4H-SiC (P6₃mc) by PBEsol (remark: without LO-TO splitting) → maximum zone-center phonon frequency (no LO-TO splitting) 910 1/cm; vs lab value: SiC (3-layer polytype, F-43m): highest zone-centre phonon = 795 cm⁻¹ (Raman)
trigonal H₂CdO₂ (P3m1) by LDA → formation enthalpy -1.1 eV per atom; vs lab value: H2CdO2 (P-3m1): formation enthalpy = -560.7 kJ/mol (298.15 K, precipitated)